Calculated properties

| Crystal | Space group | Method | Result | observed |
|---|---|---|---|---|
| TiIrZn | P-3m1 | r²SCAN | net magnetic moment 0.00 μB/atom | - |
| ZnAl2Se4 (zinc aluminum selenide) | P3m1 | HSE | calculated band gap 0.87 eV | ZnAl2Se4 (I-4): band gap 3.52 eV (at 13 K, by optical spectroscopy, on a single crystal) |